Simulation summary

In the lab, BN (hexagonal (h-BN), P63/mmc) shows a smallest direct gap of 6.4 eV (film, 300 K, photocurrent spectroscopy). Calculations on wurtzite BN with HSE06 yield a computed direct gap E_g,dir of 9.932 eV.
With GW (G0W0@PBEsol), we obtain for Li4BaAs2 (R-3m) a computed direct gap E_g,dir of 1.781 eV.
With GLLB-SC, we obtain for PbTi2O5 (Pmmn) (at 4.5 GPa) a computed direct gap E_g,dir of 3.589 eV.
Calculations on As2BaHfO8 (C2/m, No. 12) with HISS yield a computed direct gap E_g,dir of 7.192 eV.
With PBEsol, we obtain for AlGaSb2 (Pmm2, No. 25) a computed direct gap E_g,dir of 0.606 eV.
With HSE06, we obtain for BiGaO6W (P312, No. 149) a computed direct gap E_g,dir of 2.852 eV.
With HSE06+D3(BJ), we obtain for Zr3S2Se4 (P-3m1) (+2% biaxial strain in the (0001) plane) a computed direct gap E_g,dir of 1.323 eV, an E_strain of 8.635 meV atom⁻¹ and a mean in-plane normal stress in the tension-positive convention of 2.917 GPa.
Calculations on CsSrCO3F (P-6m2) (+1.5% biaxial strain in the (11-20) plane, other dimensions held) with DD-RSH-CAM yield a computed direct gap E_g,dir of 9.000 eV.